bond-order (force field) predicts that Cd4Se3Te (space group P3m1, no. 156) ((0001) in-plane biaxial strain of +1.2%) has a cell volume per atom of 29.5 Å³/atom.
PBE predicts that Mn6LiP4 (space group R-3m, no. 166) has a cell volume per atom of 11.9 Å³/atom.
PBEsol predicts that NbTaO5 (space group Pmn2_1, no. 31) has a cell volume per atom of 13.8 Å³/atom.
PBEsol predicts that Cr2ZrCN2 (space group I4mm) has a cell volume per atom of 9.9 Å³/atom.
PET-OMat-S (machine-learned potential) predicts that AlGa3P2As2 (space group P3m1, no. 156) has a cell volume per atom of 22.3 Å³/atom.
rev-vdW-DF2 predicts that WMoS2Se2 (space group P3m1) (+1.2% biaxial strain in the (0001) plane) has a cell volume per atom of 19.8 Å³/atom.
LDA predicts that MoTaS4 (space group P-6m2, no. 187) ((0001) in-plane biaxial strain of +0.75%) has a cell volume per atom of 17.7 Å³/atom.
PBEsol gives HgZn3Te4 (space group Amm2, no. 38) (ordered Ima2 structure) a cell volume per atom of 29.5 Å³/atom.
rev-vdW-DF2 predicts that MoWSe4 (space group P-3m1, no. 164) (under 6 GPa) has a cell volume per atom of 18.7 Å³/atom.
PBE gives Ge4Si5C5 (space group Cm) (-2.4% uniaxial strain along [100]) a cell volume per atom of 13.7 Å³/atom.
PBE gives Zr2ScKO6 (space group Pmm2, no. 25) a cell volume per atom of 14.5 Å³/atom.
PET-OMAD-S (machine-learned potential) gives GeSiS2Se2 (space group C2, no. 5) (C2 chemical order, 50% hetero-pairs) a cell volume per atom of 24.4 Å³/atom.
PBE predicts that Ti2Hf3N5 (space group R-3m, no. 166) (-1% axial strain in the [0001] direction) has a cell volume per atom of 10.8 Å³/atom.
PBEsol gives Si3As3N (space group P6_3/m, no. 176) ((0001) in-plane biaxial strain of +3%) a cell volume per atom of 20.9 Å³/atom.
PET-OMAD-S+D3(BJ) (machine-learned potential) predicts that Na6AsPS4Se4 (space group P1, no. 1) has a cell volume per atom of 20.9 Å³/atom.
PBE predicts that Ge2HfZrO6 (space group P4/mmm, no. 123) (under 10 GPa) has a cell volume per atom of 13.2 Å³/atom.
r2SCAN predicts that Ga2Al2P3As (space group Pm, no. 6) has a cell volume per atom of 21.1 Å³/atom.
PBE gives Al2GaMnMg2 (space group C2/m, no. 12) a cell volume per atom of 16.8 Å³/atom.
LDA gives GaTlS2 (space group P3m1, no. 156) a cell volume per atom of 23.0 Å³/atom.
optB88-vdW predicts that SnHgSeTe (space group R3m) has a cell volume per atom of 29.2 Å³/atom.
PBE predicts that InLiO2 (space group P4/mmm, no. 123) has a cell volume per atom of 10.6 Å³/atom.
PET-OMat-S (machine-learned potential) predicts that PtSi5C5Sn (space group P3m1, no. 156) has a cell volume per atom of 12.6 Å³/atom.
PBE predicts that MoFeB8 (space group C2/m) has a cell volume per atom of 8.0 Å³/atom.
PBEsol gives TlAlAs2 (space group P4/mmm) a cell volume per atom of 21.2 Å³/atom.
PBEsol predicts that CdAuPdPt (space group P2/m, no. 10) ((001) in-plane biaxial strain of +1.5%) has a cell volume per atom of 16.4 Å³/atom.
PBE+D3(BJ) predicts that GaB3N2P2 (space group Imm2, no. 44) has a cell volume per atom of 14.2 Å³/atom.
PBE+U gives CrGe9O20 (space group C2/m, no. 12) a cell volume per atom of 9.8 Å³/atom.
MACE-MPA-0 (machine-learned potential) predicts that NaCa2Nb3O10 (space group P4/mmm) has a cell volume per atom of 14.7 Å³/atom.
PBEsol gives Nb3Ta2N5 (space group P-6m2, no. 187) ((0001) in-plane biaxial strain of -2.4%) a cell volume per atom of 10.2 Å³/atom.
PBEsol+D3(BJ) gives sellaite (MgF2) (under 10 GPa) a cell volume per atom of 10.0 Å³/atom. When MgF2 (P42/mnm) at ambient pressure is measured, the volume is 10.87 Å³/atom (diffraction).
rev-vdW-DF2 predicts that orthorhombic GeTe has a cell volume per atom of 27.1 Å³/atom. Experimentally, GeTe (Fm-3m) has a volume of 27.16 Å³/atom (diffraction).
r2SCAN predicts that B33 ZrCu ((100) in-plane biaxial strain of +3%) has a cell volume per atom of 17.9 Å³/atom.